MACE-MPA-0 (machine-learned potential) predicts that SnPbO₃ [Amm2] has a volume of 14.3 Å³/atom. In experiments on SnPbO3 (Fd-3m), the volume is 15.39 Å³/atom (diffraction).
SevenNet-0 (machine-learned potential) gives FeAsI [Pmn2₁] a volume of 19.4 Å³/atom.
RPBE gives AlMo₆Ti [Pm3̄] (-1.5% uniaxial strain along [111]) a volume of 15.9 Å³/atom.
MS2 gives fluorite-type PtAl2 [Fm-3m] a volume of 17.2 Å³/atom. Experimentally, it has a volume of 17.20 Å³/atom (diffraction).
DFT-LDA predicts that Ni₃CoSi₈ [C2/m] has a volume of 12.6 Å³/atom.
PBE+D3(BJ) gives MoW₃Se₁₂ [P4] a volume of 27.7 Å³/atom.
SevenNet-l3i5 (machine-learned potential) predicts that AlCeGe [I4₁md] (+3% uniaxial strain along [100]) has a volume of 22.6 Å³/atom.
DFT-LDA gives WGe₃O₈ [C2] a volume of 14.0 Å³/atom.
DFT (PBE) predicts that NiPdPt₂Co₂ [C2/m] has a volume of 13.4 Å³/atom.
r2SCAN meta-GGA predicts that Al₆N₅As [Cm] has a volume of 12.0 Å³/atom.
DFT (PBEsol) predicts that PbPt [P6₃/mmc] has a volume of 21.8 Å³/atom. When it is measured, the volume is 21.49 Å³/atom (diffraction).
DFT (PBE) gives Al₂Li₃ [R3̄m] (+3% biaxial strain in the (0001) plane) a volume of 17.2 Å³/atom.
rev-vdW-DF2 gives ZnCd₂Se₃ [I4/mmm] a volume of 21.9 Å³/atom.
rev-vdW-DF2 gives CdPSe₃ [R3̄] (-1% biaxial strain in the (0001) plane) a volume of 24.6 Å³/atom.
WC predicts that Ba₂H₃NO₆ [P6̄2m] (+1.2% biaxial strain in the (0001) plane) has a volume of 13.0 Å³/atom. In experiments on unstrained Ba2H3NO6 (P-62m), the volume is 13.09 Å³/atom (150 K, diffraction).
PET-OMat-S (machine-learned potential) predicts that IrRu [P6̄m2] (-3% biaxial strain in the (0001) plane) has a volume of 13.6 Å³/atom.